{"compound": "HfTeH2", "space_group": "I4mm", "method": "PBEsol", "VRH shear modulus G [GPa]": 62.43, "modulus of elasticity (Hill average) [GPa]": 151.0, "C11 [GPa]": 219.0, "C12 [GPa]": 20.61, "C13 [GPa]": 36.65, "C33 [GPa]": 157.7}
{"compound": "Ta3PtN", "space_group": "Pmmm", "method": "MACE-MPA-0 (machine-learned potential)", "lowest q = 0 optical phonon frequency ν_opt (minus sign if imaginary) [1/cm]": 51.09}
{"compound": "cubic MgScIrRh", "space_group": "F-43m", "method": "HSE06", "remark": "doubtful: it includes the strain energy of another functional's geometry", "formation energy [eV/atom]": -0.94}
{"compound": "orthorhombic Mg2Cd2ZnSe5", "space_group": "Imm2", "method": "vdW-DF3-opt2", "atomic volume [Å3/atom]": 26.6}
{"compound": "orthorhombic MgIr3", "space_group": "Imm2", "system": "at a pressure of 12 GPa", "method": "HISS+SOC", "atomic volume [Å3/atom]": 13.5}
{"compound": "cubic ZrMnCoGe", "space_group": "F-43m", "system": "(001) biaxial strain, ε = +3%", "method": "rev-vdW-DF2", "total energy per atom referenced to zero strain [meV atom⁻¹]": 24.65, "mean in-plane stress σ∥ (positive = tensile) [GPa]": 9.414}
{"compound": "monoclinic Sr2GaBiO6", "space_group": "C2/m", "method": "HLE16", "remark": "doubtful", "orientationally averaged electronic relative permittivity εr,∞": 5.352, "mean long-wavelength refractive index": 2.313}
{"compound": "HfTi2C", "space_group": "Cmmm", "method": "PBEsol", "polycrystalline transverse sound velocity [km s⁻¹]": 3.034, "Debye temperature derived from elastic moduli [K]": 406.4}
{"compound": "monoclinic GdGaO3", "space_group": "C2/m", "method": "HISS", "calculated Eg [eV]": 5.74}
{"compound": "orthorhombic Li2Ge", "space_group": "Cmcm", "method": "r2SCAN", "remark": "without LO-TO splitting", "maximum zone-center phonon frequency (no LO-TO splitting) [1/cm]": 409}
{"compound": "trigonal MgCd2O3", "space_group": "P-3m1", "method": "HSE06", "calculated Eg [eV]": 2.04}
{"compound": "orthorhombic BaSi2", "method": "GW (G0W0 from r2SCAN)", "calculated Eg [eV]": 1.43, "experiment": "band gap 1.24 eV (diffuse reflectance)"}
{"compound": "tetragonal Fe4Ga3Ge", "space_group": "P4/mmm", "method": "PBEsol", "calculated Eg [eV]": 0.00}
{"compound": "orthorhombic BaPtAu4", "space_group": "Cmmm", "method": "HSE06", "DOS within ~0.2 eV of EF [states/eV per atom]": 0.258}
{"compound": "Ti2In", "space_group": "P63/mmc", "method": "r2SCAN", "formation energy [eV/atom]": -0.19}
{"compound": "orthorhombic SnSi5C6", "space_group": "Pmm2", "method": "r2SCAN+rVV10", "electron band mass [m_0]": 0.29}
{"compound": "orthorhombic CrB4", "space_group": "Immm", "system": "+1.6% [100] uniaxial strain, lateral dimensions fixed", "method": "MVS", "calculated Eg [eV]": 0.00}
{"compound": "TiMoS3Se", "space_group": "P3m1", "system": "+0.75% uniaxial strain along [11-20]", "method": "LDA", "DOS within ~0.2 eV of EF [states/eV per atom]": 0.381}
{"compound": "tetragonal SrIn2Se4", "space_group": "I422", "method": "optB88-vdW", "atomic volume [Å3/atom]": 30.0}
{"compound": "SrCdOSe", "space_group": "P63mc", "system": "on the lattice of BaCdOSe", "method": "PBEsol", "remark": "doubtful", "orientationally averaged electronic relative permittivity εr,∞": 5.633, "mean long-wavelength refractive index": 2.373}
{"compound": "orthorhombic PbSn3SeS3", "space_group": "Amm2", "method": "PET-OMat-S (machine-learned potential)", "formation energy [eV/atom]": -0.45}
{"compound": "trigonal In5AlSb5As", "space_group": "P3m1", "method": "rVV10", "formation energy [eV/atom]": -0.10}
{"compound": "rhombohedral ZrCoSi2", "space_group": "R-3m", "method": "AM05", "basal-plane ρλ [10⁻¹⁶ Ω m²]": 9.555, "ρ × λ parallel to the c axis [10⁻¹⁶ Ω m²]": 17.23}
{"compound": "orthorhombic Ba2CaF6", "space_group": "Immm", "method": "SevenNet-0 (machine-learned potential)", "atomic volume [Å3/atom]": 18.4}